PBE run on Al13CdCo2 (space group Amm2) finished: cell volume per atom = 16 Å3/atom
PET-MAD-S 1.6 (machine-learned potential) run on Al6CuRu2 (space group C2/m) finished: cell volume per atom = 14 Å3/atom
PBEsol run on ordered Sn0.5Ge0.5 (space group Pmma), uniaxial [100] strain of +0.8% finished: cell volume per atom = 29 Å3/atom
rev-vdW-DF2 run on ScBN2 (space group P3m1) finished: cell volume per atom = 9 Å3/atom
RPBE run on B2 AgZn finished: cell volume per atom = 17 Å3/atom; vs measured: volume 15.72 Å³/atom (diffraction)
r2SCAN run on Hf4N6NbZr (space group P3m1), (0001) plane strained biaxially by -1.5% finished: cell volume per atom = 11 Å3/atom
PBEsol run on W4Mo3 (space group Fmm2), -1% biaxial strain in the (001) plane finished: cell volume per atom = 15 Å3/atom
PBE run on CLi6S (space group P-6m2), (0001) plane strained biaxially by +3% finished: cell volume per atom = 13 Å3/atom
MACE-MPA-0 (machine-learned potential) run on O4TiW (space group Cmmm), (010) plane strained biaxially by +3% (remark: doubtful: it relaxed to a cell whose proportions differ from the given one's by over 8%) finished: cell volume per atom = 12 Å3/atom
PBEsol run on AsGaInSb (space group Cm), (010) plane strained biaxially by +2% finished: cell volume per atom = 30 Å3/atom
PBEsol run on spinel cadmium gallium oxide (space group Fd-3m), (001) plane strained biaxially by -1% finished: cell volume per atom = 11 Å3/atom
rev-vdW-DF2 run on AsBrGa2 (space group R3m), (0001) plane strained biaxially by +0.5% finished: cell volume per atom = 28 Å3/atom
PBEsol run on GaIrTh (space group P-62m) finished: cell volume per atom = 20 Å3/atom
r2SCAN run on monoclinic barium bismuth oxide (space group C2/m), (001) plane strained biaxially by +1% finished: cell volume per atom = 17 Å3/atom; vs measured: unstrained BaBiO3 (C2/m): volume 16.51 Å³/atom (diffraction)
GFN1-xTB (tight binding) run on Ga3O6Sc (space group Cm) finished: cell volume per atom = 11 Å3/atom
r2SCAN run on Co3Ge2SiTi3 (space group P-6), uniaxial [1-100] strain of +1.2% finished: cell volume per atom = 13 Å3/atom
PBE+U run on BEuPRu2 (space group Cmcm) finished: cell volume per atom = 16 Å3/atom
PET-OMat-S (machine-learned potential) run on ordered MgS0.625Se0.375 (space group P3m1) finished: cell volume per atom = 24 Å3/atom
PBEsol run on AsGaInN (space group P3m1) finished: cell volume per atom = 19 Å3/atom
PBE run on ferroelectric orthorhombic hafnium(IV) oxide, (001) plane strained biaxially by -1.5% finished: cell volume per atom = 11 Å3/atom; vs measured: unstrained HfO2 (P21/c): volume 11.53 Å³/atom (diffraction)
SevenNet-l3i5 (machine-learned potential) run on Mg4S3SnTe2 (space group I4mm) finished: cell volume per atom = 23 Å3/atom
SevenNet-0 (machine-learned potential) run on InKS2 (space group R-3m) finished: cell volume per atom = 25 Å3/atom; vs measured: InKS2 (C2/c): volume 27.91 Å³/atom (diffraction)
PBE run on MoN2Ru (space group Cmc21), (001) plane strained biaxially by -1% finished: cell volume per atom = 10 Å3/atom
PET-OMat-S (machine-learned potential) run on carborundum (SiC) (space group I212121) finished: cell volume per atom = 11 Å3/atom; vs measured: SiC (R3m): volume 10.35 Å³/atom (diffraction)